Formula	Symmetry	System	Method	Mean atomic volume [A^3/atom]	observed
WTeSe4	P2/m	-	rVV10	26.2	-
tetragonal MgScNO	#123	at 2.5 GPa	DFT-PBEsol	10.3	-
Ru3Pt2Ni	P4/mmm	+1.5% biaxial strain in the (100) plane	mBEEF	13.4	-
monoclinic LuTaS4	#15	+1.5% uniaxial strain along [001]	optB88-vdW	21.0	-
rhombohedral Cs2MgC2O6	#166	-	MACE-MPA-0 (machine-learned potential)	16.6	-
trigonal GeSiC	#156	at 9 GPa	HSE12s	13.0	-
hexagonal CoNiP	-	-	DFT (r2SCAN)	10.5	-
orthorhombic Pb2AlTaO6	#25	-	DFT-PBEsol	12.2	-
monoclinic ordered AgBS1.5Se0.5	#5	-	DFT-PBEsol	16.3	-
tetragonal HfIrRhIn	#119	-	hybrid DFT (HSE06)	16.7	-
monoclinic VNb2N3	#8	-	BEEF-vdW	10.3	-
orthorhombic AgAlO2	#33	-	DFT-PBEsol	12.6	volume 12.73 Å³/atom (diffraction)
monoclinic Zr2TaCN	#5	-	DFT-PBEsol	13.7	-
monoclinic ordered Mg0.25Cd0.5Zn0.25O	#8	-	MACE-MPA-0 (machine-learned potential)	14.4	-
rhombohedral CdTi2C	#160	-	DFT (r2SCAN)	15.0	-
tetragonal Zr3Sc3Ru2Au4	#139	-	hybrid DFT (HSE06)	18.7	-